Calculated properties

PBEsol run on AlInScN3 (Cm), (001) in-plane biaxial strain of -2.4% finished: calculated energy gap = 1.98 eV
HSE06@PBE run on ZrSiC2 (P3m1) finished: calculated energy gap = 1.29 eV
LDA+U run on MnInF4 (P-43m) (remark: not the ground state) finished: calculated energy gap = 0.00 eV
revPBE run on AuInSb2 (P-4m2) finished: calculated energy gap = 0.00 eV
r2SCAN0 run on Cu4In3GaO8 (P2/m), at 3 GPa finished: calculated energy gap = 2.85 eV
AM05 run on NbN (P6_3mc) finished: calculated energy gap = 0.00 eV; vs observed: NbN (Fm-3m): band gap 0 eV (a metal, no gap)
PBE run on MgLi (Pm-3m), on the lattice of MgAg finished: calculated energy gap = 0.00 eV
HSE06 run on ZrTi3CrN5 (I4mm) finished: calculated energy gap = 0.00 eV
PBEsol run on NiRh5Ti4 (P4/mmm), at the lattice parameters of Ti4Co5Ni finished: calculated energy gap = 0.00 eV
PW91 run on ordered Ge1.5Si1.5N4 (Cc) finished: calculated energy gap = 3.42 eV
HSEsol run on CuNa3I4 (R-3m), pressurized to 2 GPa finished: calculated energy gap = 3.37 eV
PBEsol run on cubic PbCsBr3 finished: calculated energy gap = 1.45 eV